Formula & Space group & Case & Functional & Volume [Å³ per atom] & experiment \\
\hline
VTe & Cmcm & -2% biaxial strain in the (001) plane & MACE-MPA-0+D3(BJ) (machine-learned potential) & 20 & unstrained VTe (P63/mmc): volume 20.61 Å³/atom (diffraction) \\
O₂S₃Sr₂Y₂ & C2/m, no. 12 & - & PBEsol & 22 & - \\
Hf6VSb2 & P-62m & - & r2SCAN & 21 & - \\
AsNiPt₅ & P4/mmm, no. 123 & - & BEEF-vdW & 16 & - \\
MgO₆RhSr₂ & R3̄, no. 148 & - & SevenNet-l3i5 (machine-learned potential) & 13 & - \\
EuSe₂ (europium diselenide) & P4/nmm, no. 129 & - & PBEsol & 23 & - \\
CdAs₂ (cadmium diarsenide) & I4₁22, no. 98 & - & mBEEF & 26 & - \\
MoP₂ (molybdenum diphosphide) & C2/m, no. 12 & - & MS1 & 15 & - \\
Eu2CdAsSb & Cmc21 & - & PBEsol & 28 & - \\
sigma-phase AlTa₂ & - & biaxially strained by +1.2% in the (110) plane & r2SCAN & 17 & - \\
MoTa₄Zr & Amm2, no. 38 & biaxially strained by +3% in the (010) plane & EAM (force field) & 19 & - \\
AgBr₄Cu₂ & P4̄2m, no. 111 & under 1 GPa & MACE-MPA-0 (machine-learned potential) & 27 & - \\
Al₅Cu & P3̄m1, no. 164 & - & rev-vdW-DF2 & 16 & - \\
Ti2SiGe & C2/m & +1% biaxial strain in the (100) plane & PBEsol & 15 & - \\
Pt5NiAu4 & P4/mmm & - & MACE-MPA-0 (machine-learned potential) & 16 & - \\
Cu₅Li₄ & I4/mmm, no. 139 & - & PBEsol & 12 & - \\